First-principles data

Compound	Symmetry	System	experimental value	Theory	Remark	E_vac − E_F [eV]
Bh CoPt(11-20) slab	-	8.0 Å film	-	PBE	-	4.66
CdAg(11-20) slab	P-6m2	7.5 Å film	-	PBEsol	-	4.18
IrNiSi2	-	(010) slab, about 12 Å thick (on the ordered crystal's own axes), with Co for the outermost Ir	-	PBE	-	4.35
HfSnSe4	P2/m	atomically thin sheet, 1 layer	-	LDA	doubtful	6.04
PtPdSi2	Pmc21	(010) surface, 18.2 Å film	-	PBEsol	-	4.69
Tl2VCS(11-20) slab	P-6m2	6.8 Å film	-	r2SCAN+rVV10	doubtful	3.42
Pt2CdZn	-	(110) slab, about 8 Å thick, with In for the outermost Cd	-	PBEsol	-	4.67
Si2CGe(11-20) slab	P3m1	5.1 Å film	-	PBE	-	4.88
WMo4C5(010) slab	Amm2	21.7 Å film	-	PBE	-	3.89
CrTiHfN3(010) slab	Imm2	6.5 Å film	-	PBEsol	-	3.06
yttrium platinum antimonide (YPtSb)	F-43m	(110) surface, 11.5 Å film	-	r2SCAN	-	3.61
dicopper antimonide (Cu2Sb)	-	(001) slab, about 12 Å thick, with As for the outermost Sb	-	optB88-vdW	-	4.65
ZrTiTe4	-	atomically thin sheet	-	PBEsol	doubtful	4.96
Hf2CN(10-10) slab	P-3m1	5.4 Å film	-	r2SCAN	-	3.59
IrCuAl2	-	(110) slab, about 8 Å thick, with Co for the outermost Al	-	PBE	-	4.84
NaTiWO4	P3m1	sheet, 1 layer	-	HSE06	doubtful: this k-mesh is coarse for a metal	7.01
NbWS4	Pm	atomically thin sheet, 2 layers	-	PBE+D3(BJ)	-	5.91
β-tungsten(111) slab	-	4.0 Å film	W (Im-3m): work function 4.39 eV (single crystal, (111) face, Smith data set)	PBE	-	4.54
PtPdGeSi(110) slab	Pmc2_1	9.3 Å film	-	vdW-DF-C09	-	4.80
Fe2SeS	-	atomically thin sheet	-	PBE	-	4.59
α-Bi2Pd	C2/m	(010) surface, 8.5 Å film	-	r2SCAN	-	4.26
Ta2W2Mo(010) slab	Fmm2	9.1 Å film	-	PBE	-	4.81
L12 TiPt3(111) slab	Pm-3m	13.5 Å film	work function 5.02 eV (single crystal, (111) face, ultraviolet photoelectron spectroscopy)	rev-vdW-DF2	-	5.48
tungsten disulfide (WS2)	Pmn2_1	atomically thin sheet, 2 layers	WS2 (2H monolayer, P63/mmc): work function 4.95 eV (monolayer, doped, UPS)	PW91	-	5.66